First-principles data

compound	space group	case	theory	remark	result	experimental value
CoMnP2	-	(010) film, about 10 Å thick (on the ordered crystal's own axes)	DFT-PBEsol	doubtful: a missing or small moment may come from starting with too little spin, or none	workfunction 4.93 eV	-
Co4Pd3	C2/m	(100) surface, 15.6 Å film	DFT-r2SCAN	-	electronic DOS in a window of about ±0.2 eV centered on the Fermi energy 0.816 states/eV per atom; electron spin polarization in an energy window around EF -66.57 %; largest local spin magnetic moment μ_spin 2.150 μ_B	-
HfZr2N3(010) slab	C2/m, no. 12	14.4 Å film	DFT-PBEsol	-	workfunction 3.18 eV	-
ordered Hf1.5Zr1.5N2O3	Cm, no. 8	neutral missing O atom (site 2 of 6), 32-atom cell	DFT-r2SCAN	-	mean outward NN displacement Δr around the defect 0.011 Å; maximum host-atom displacement 0.070 Å	-
Li3ZnSn	R3m	(11-20) surface, 4.6 Å film	DFT-PBEsol	-	surface energy γ 0.81 J m-2	-
SrHfO3	P4/mbm, no. 127	-	DFT-PBE	-	unit-cell parameter a 5.781 Å; length of lattice vector c 4.169 Å; density 7.486 g/cm^3; mean nearest-neighbour distance 2.197 Å; mean separation ⟨d⟩ between strontium and its 8 closest neighbors 2.767 Å	SrHfO3 (orthorhombic perovskite, Pnma): density = 7.6 g/cm³
Cd3Zn3S5Se	P3m1, no. 156	neutral missing Cd atom (site 2 of 3), 36-atom cell, from the pure elements	DFT-PBEsol	-	energy of formation 3.64 eV	-
hexagonal LiO	P63/mmc	-	DFT-r2SCAN	-	calculated bandgap energy 2.66 eV	optical gap = 3.0 eV (powder, 295 K, UV/Vis diffuse reflectance)
ZrTiNbN3	Imm2, no. 44	-	DFT-PBEsol	doubtful: it includes the strain energy of another functional's geometry	formation energy per atom -1.65 eV atom⁻¹	-
delafossite AgInO2	R-3m, no. 166	neutral missing Ag atom, 28-atom cell, from the pure elements	PET-OMat-S (machine-learned potential)	-	energy of formation 1.24 eV	-
ordered PbMo0.5W0.5O4	I-4, no. 82	-	DFT-r2SCAN	-	unit-cell parameter a 5.476 Å; length of lattice vector c 12.03 Å; density 7.568 g/cm^3; mean nearest-neighbour distance 1.926 Å; mean separation ⟨d⟩ between lead and its 8 closest neighbors 2.627 Å	PbMo0.5W0.5O4 (alloy, tungstenian wulfenite (chillagite), I41/a): density = 7.5 g/cm³ (single crystal, natural mineral, specific gravity, W:Mo about 1:1)
Ge2SiC	Pmm2	P substituting for C, 12.5% P	DFT-r2SCAN	doubtful: the cells may differ in a second way, such as a distortion that only some of them made, so their differences needn't come from the stated change	unit-cell parameter a 3.542 Å; b 3.654 Å; length of lattice vector c 5.112 Å; mean dopant–neighbour distance over the 4 closest atoms 2.402 Å; ΔV/V (per-atom volumes) 3.943 %	-